Computed values

Crystal; Symmetry; System; Functional; Remark; Result; lab value
B1 YbTe; -; -; r2SCAN meta-GGA; -; volume 30.9 Å^3/atom; volume = 32.31 Å³/atom (diffraction)
HoIr; Pm-3m; -; MS2; 4f moments left out; magnetic moment per atom 0.00 Bohr magnetons per atom; -
rock-salt LiCl; Fm-3m; -; PET-OMAD, harmonic, on a structure that the potential relaxed and DFT didn't; -; TO phonon frequency at Γ 199 cm⁻¹; zone-centre TO phonon = 191 cm⁻¹ (table mostly at 300 K)
ceria (CeO2); Fm-3m; -; r²SCAN+rVV10; -; static dielectric constant ε_0 27.3; static permittivity = 26 (cubic)
NaGe3P3; Pmc21; -; HSE06 hybrid DFT; -; volume 22.9 Å^3/atom; volume = 22.51 Å³/atom (93 K, diffraction)
orthorhombic Sb2Se3; Pnma; -; SCAN; -; volume 28.4 Å^3/atom; volume = 26.92 Å³/atom (diffraction)
FeB-type ThSi; -; -; revPBE; -; "unit cell dimension a 8.007 Å; b-axis lattice constant 4.145 Å; unit-cell parameter c 5.919 Å"; a = 7.88, b = 4.15, c = 5.89 Å (diffraction, on the paper's own axes)
rock-salt SmTe; Fm-3m; 4f in valence; r²SCAN+U; -; "isotropic shear modulus 24.0 GPa; E (polycrystalline average) 58.8 GPa; isotropic Poisson's ratio 0.227; C11 89.7 GPa; C12 9.1 GPa; C13 9.1 GPa"; -
Cs4Ge(P2Se6)2; Pca21; using the r2SCAN-rVV10 relaxed structure; PBE0; it relaxed far from the starting structure; calculated band gap E_g 2.82 eV; Cs4Ge(P2Se6)2 (orthorhombic): band gap = 2.0 eV
LuCoC2; Amm2; -; LAK; -; spin magnetic moment of Co 0.83 Bohr magnetons; -
chalcopyrite CuInS2; I-42d; -; DFT (PBE); -; volume 21.8 Å^3/atom; volume = 21.20 Å³/atom (diffraction)
spinel MnFe2O4; Fd-3m; -; r²SCAN+D3; D3 may have made this false; E_f -1.81 eV per atom; formation enthalpy = -1228.8 kJ/mol (cubic, 298 K)
AlCl3; C2/m; -; DFT (PBEsol); -; crystallographic angle β 106.53 degrees; -
orthorhombic SiSe2; -; -; PBE+D3; -; volume 27.0 Å^3/atom; volume = 28.25 Å³/atom (diffraction)
half-Heusler HfPdSn; F-43m; -; BEEF-vdW; -; unit cell dimension a 6.388 Å; a = 6.299 Å (diffraction)
Ca4GdO(BO3)3; Cm; -; HSE06 hybrid DFT; -; optical permittivity ε_opt 2.90; -
Cu4O3; I41/amd; -; r²SCAN+rVV10; -; E_f -0.66 eV per atom; -
PrPt2; Fd-3m; -; r²SCAN+D4; -; E_f -1.10 eV per atom; -
Sb5O7I; P21/c; -; MS2; -; volume 19.4 Å^3/atom; volume = 19.20 Å³/atom (diffraction)
Sc3CrO6; R-3; -; optB86b-vdW; -; calculated smallest valence-to-conduction band separation at the same k-point 1.86 eV; -
Li2WO3(TeO3); P21/c; -; optB86b-vdW; -; "unit cell dimension a 5.380 Å; b-axis lattice constant 12.960 Å; unit-cell parameter c 8.517 Å; crystallographic angle β 125.15 degrees"; -
hexagonal ReB2; -; -; r2SCAN meta-GGA; -; E_f -0.46 eV per atom; -
AgSbO3; Fd-3m; on the r2SCAN structure; HSE06 hybrid DFT; -; calculated band gap E_g 2.10 eV; band gap = 2.3 eV (powder, spectroscopic ellipsometry)
thiospinel CuV2S4; -; -; revPBE; -; unit cell dimension a 9.922 Å; a = 9.824 Å (spinel)
C15 TaCo2; Fd-3m; -; PET-OMat (a learned potential that was trained on PBE), at its own relaxed structure and not DFT's; -; volume 12.6 Å^3/atom; volume = 12.59 Å³/atom (diffraction)
L12 CrPt3; Pm-3m; -; rVV10; -; E_f -0.20 eV per atom; -
CoPS3; C2/m; -; revPBE; it relaxed far from the starting structure; spin magnetic moment of Co 0.90 Bohr magnetons; ordered moment = 3.36 μB (for Co, at 4 K, by neutron diffraction, on a single crystal)
KAg2SbS3; P-1; on the r2SCAN structure; PBE0; -; calculated smallest valence-to-conduction band separation at the same k-point 3.30 eV; -
bismuthinite (Bi2S3); Pnma; -; BEEF-vdW; -; volume 27.4 Å^3/atom; volume = 25.36 Å³/atom (diffraction)
ScSI; Pmmn; -; optB88-vdW; -; "unit cell dimension a 3.910 Å; b-axis lattice constant 5.083 Å; unit-cell parameter c 8.923 Å"; -
hcp Hf; P63/mmc; -; revPBE+D3; -; volume 21.8 Å^3/atom; volume = 22.38 Å³/atom (diffraction)
orthorhombic LuFeO3; Pnma; -; BLYP; -; volume 11.5 Å^3/atom; volume = 10.94 Å³/atom (diffraction)